DFT results

CrF$_{2}$ in Pbca; r²SCAN+U+rVV10; net magnetization 1.3 μB per atom
Ba$_{2}$Mg$_{15}$Al$_{2}$ in R$\bar{3}$m; DFT-r2SCAN; net magnetization 0.0 μB per atom
PaMoBe$_{4}$ in P$\bar{6}$m2; rev-vdW-DF2; net magnetization 0.0 μB per atom
LiBO in Imma; DFT-PBE; net magnetization 0.0 μB per atom
CsKCa$_{2}$Bi$_{2}$ in Pmn2$_{1}$; r²SCAN+rVV10; net magnetization 0.0 μB per atom
TlZn$_{3}$PTe$_{3}$ in R3m; r²SCAN+rVV10; net magnetization 0.0 μB per atom
FeCoAl$_{5}$ in Cm; DFT-r2SCAN; net magnetization 0.0 μB per atom
Br in I4/mmm; r²SCAN+D3; net magnetization 0.0 μB per atom
MgSnN2 in Pmc21; DFT-r2SCAN; net magnetization 0.0 μB per atom
AgCuSe in Cmcm; r²SCAN+rVV10; net magnetization 0.0 μB per atom
Fe$_{3}$Co$_{3}$Si$_{2}$ in Pn$\bar{3}$m; DFT-r2SCAN; net magnetization 1.4 μB per atom [lab value: Fe1.5Co1.5Si (alloy, Fm-3m): saturation moment per atom = 1.405 μB (1.8 K, SQUID magnetometry)]
Ba$_{2}$BeO$_{3}$ in Cmcm; DFT-r2SCAN; net magnetization 0.0 μB per atom